First-principles data

Ni₂In₃ (space group P3̄m1, No. 164), +1% biaxial strain in the (11-20) plane by r²SCAN+rVV10 → average volume per atom 17.6 Å³/atom; vs observed: unstrained Ni2In3 (P-3m1): volume 17.65 Å³/atom (diffraction)
CuInTe₂ (space group I4̄2d, No. 122) by DFT-PBEsol (remark: doubtful: the gap is so narrow that the bands may be crossed or inverted) → calculated energy band gap 0.05 eV; vs observed: band gap 0.95 eV (chalcopyrite, 298 K)
MoNb₄N₅ (space group P6̄m2, No. 187) by DFT-HSE06 → average volume per atom 10.5 Å³/atom
In₂Al₅As₇ (space group I4̄m2, No. 119) by DFT-PBEsol → conduction-band effective mass 0.08 m₀
V₂Cr₃ (space group I4/mmm, No. 139), -1% biaxial strain in the (110) plane by MACE-MPA-0 (machine-learned potential) → lowest zone-center optical phonon frequency (negative if imaginary) 133.0 1/cm
cubic perovskite LaFeO₃ by DFT (LDA) → magnetic moment per atom 0.57 μB per atom; vs observed: LaFeO3 (orthorhombic perovskite, Pnma): saturation moment per atom 0.0088 μB (single crystal, in a saturating field, weak ferromagnetic moment of canted antiferromagnet)
SrCu₂SiS₃Se (space group P1, No. 1) by M08-HX → calculated energy band gap 4.94 eV
BaSn₂S₃ (space group I4/mmm, No. 139) by DFT (LDA) (remark: without LO-TO splitting) → highest Γ-point phonon frequency 232 1/cm